CsLiNbO6Ta (space group #160) by GGA-PBE -> computed minimum direct band gap 2.775 eV
MoO7Sr3Ti (space group #107), +1.6% uniaxial strain along [100] by GGA-PBEsol -> electronic DOS in a window of about ±0.4 eV centered on the Fermi energy 0.230 states/eV per atom, E_strain 2.663 meV atom⁻¹, longitudinal stress in uniaxial tension (+) or compression (−) 4.237 GPa
rock-salt MgSe (space group #225) by SCAN -> direction-averaged hole mass mh (harmonic mean) 0.399 m_e
2H-SZn, started as wurtzite by HSE06@PBE -> computed minimum direct band gap 3.378 eV [experiment: band gap = 3.91 eV (2H, 2 K, gap at Gamma)]
WReTe4 (space group P-6m2) by rev-vdW-DF2 -> C33 46.84 GPa, C44 20.93 GPa, isotropic Poisson ratio (VRH) 0.260
delta-AuSn, +1% uniaxial strain along [1-100] by PET-OMAD-S (machine-learned potential) -> E_strain 0.361 meV atom⁻¹, longitudinal stress in uniaxial tension (+) or compression (−) 0.562 GPa
WS2 (space group P63/mmc), +2.4% biaxial strain in the (0001) plane by GW (G₀W₀@PBE) -> computed band gap Eg 1.23 eV [experiment: unstrained WS2 (P63/mmc): band gap = 1.3 eV (approximate)]
Al4CoNiRu2 (space group #166), +1.2% uniaxial strain along [0001] by GGA-PBE -> cell volume per atom 12.8 Å³ per atom
CoRu2W (space group #123), on the lattice of TaRu2Co by rSCAN -> magnetic moment 0.11 μB/atom
high quartz (O2Si), -0.75% uniaxial strain along [0001] by non-SCC DFTB (tight binding) -> cell volume per atom 13.0 Å³ per atom [experiment: unstrained O2Si (P6222): volume = 13.23 Å³/atom (diffraction)]
ordered InTe0.5S0.5 (space group #69) by PET-MAD-S 1.6 (machine-learned potential) -> frequency of the lowest Γ-point optical mode (negative values denote imaginary frequencies) -44.79 1/cm
Ag5CuSn2 (space group #25), -3% biaxial strain in the (100) plane by rev-vdW-DF2 -> electronic DOS in a window of about ±0.2 eV centered on the Fermi energy 0.273 states/eV per atom
Hg6SSe2Te3 (space group #156), +3.6% shear strain between [0001] and [1-100] by GGA-PBEsol -> E_strain 1.555 meV atom⁻¹, shearing stress (τ) 0.440 GPa
Nb2O9Pb3Zr (space group #25) by vdW-DF -> electronic DOS in a window of about ±0.4 eV centered on the Fermi energy 0.263 states/eV per atom
ordered CdS0.5Se0.5 (space group #166) by PET-MAD-S 1.6 (machine-learned potential) -> GH 32.77 GPa, modulus of elasticity (Hill average) 85.48 GPa, C11 115.4 GPa, C12 51.26 GPa, C13 51.58 GPa, C33 115.5 GPa
RuSiV (space group #216) by SevenNet-l3i5 (machine-learned potential) -> bulk modulus K 206 GPa